First-principles data

When TaPdTe₂ (No. 14) is calculated with rVV10, the volume is 25.3 Å³ per atom.

When NbMo₂ (No. 227) is calculated with HSE12s, the volume is 16.8 Å³ per atom.

We ran PBEsol on SrCaCd2P3 (Cm) and found that its volume is 22.7 Å³ per atom.

We ran LDA on Au2SiO3 (Cc) (remark: doubtful: it relaxed to a cell whose proportions differ from the given one's by over 8%) and found that its volume is 13.3 Å³ per atom.

When Hf2NiSi3 (Fmmm) is calculated with PET-OMat-S (machine-learned potential), the volume is 15.6 Å³ per atom.

We ran r2SCAN+rVV10 on YFeF₆ (No. 225) and found that its volume is 17.2 Å³ per atom.

When K₂TlPO₄ (No. 121) is calculated with SevenNet-l3i5 (machine-learned potential), the volume is 18.5 Å³ per atom.

We ran r2SCAN+D4 on BiInSb₂Se₆ (No. 8) and found that its volume is 27.6 Å³ per atom.

We ran PBEsol on Hf2TiN2 (C2/m) and found that its volume is 12.8 Å³ per atom.

We ran MS0 on Sc₆PtSe₂ (No. 189) and found that its volume is 20.4 Å³ per atom.

We ran PET-OMat-S (machine-learned potential) on Ti₂W₂Co₃PtSi₈ (No. 12) and found that its volume is 13.7 Å³ per atom.

When CrAl₁₂ (No. 204) is calculated with MACE-MPA-0 (machine-learned potential), the volume is 16.1 Å³ per atom.

When V6Te3Se (Amm2) is calculated with rev-vdW-DF2 (remark: doubtful: it relaxed to a cell whose proportions differ from the given one's by over 8%), the volume is 18.6 Å³ per atom.

When CsTl₃Cd₂Ti₂O₈ (No. 81) is calculated with BEEF-vdW, the volume is 20.0 Å³ per atom.

When InP (No. 194) is calculated with PET-OMat-S (machine-learned potential), the volume is 21.6 Å³ per atom. In experiments on InP (F-43m), the volume is 25.41 Å³/atom (diffraction).

When Pb₆S₂TeSe₃ (No. 8) is calculated with HISS, the volume is 29.0 Å³ per atom.